First-principles data

crystal & symmetry & case & experiment & method & remark & average volume per atom [Å^3/atom] \\
\hline
rutile VO₂ & - & - & volume 9.77 Å³/atom (diffraction) & PET-OMat-S (machine-learned potential) & doubtful: it relaxed to a cell whose proportions differ from the given one's by over 8% & 10.3 \\
hexagonal MgTe & P6₃mc, no. 186 & under uniaxial strain of +1% in the [112̄0] direction & - & DFT-PBEsol & - & 33.5 \\
hexagonal Co₂RhNiP₂ & P6̄2m, no. 189 & under uniaxial strain of +2% in the [0001] direction & - & MACE-MPA-0 (machine-learned potential) & - & 11.7 \\
cubic Ba₃CdF₈ & Pm3̄m, no. 221 & - & - & DFT-PBE & - & 18.5 \\
tetragonal ScYAl₂O₆ & I4̄2m, no. 121 & pressurized to 5 GPa & - & CHGNet 0.3.0 (machine-learned potential) & - & 9.7 \\
orthorhombic MnNiAs & Pnma, no. 62 & - & - & DFT-PBE & - & 13.4 \\
tetragonal In₂SbAs & P4̄m2, no. 115 & P4̄m2 site ordering, fraction of unlike pairs = 22% & - & PET-OMAD-S+D3(BJ) (machine-learned potential) & - & 30.3 \\
rhombohedral PbTiS₃ & R3m, no. 160 & - & - & rev-vdW-DF2 & - & 22.1 \\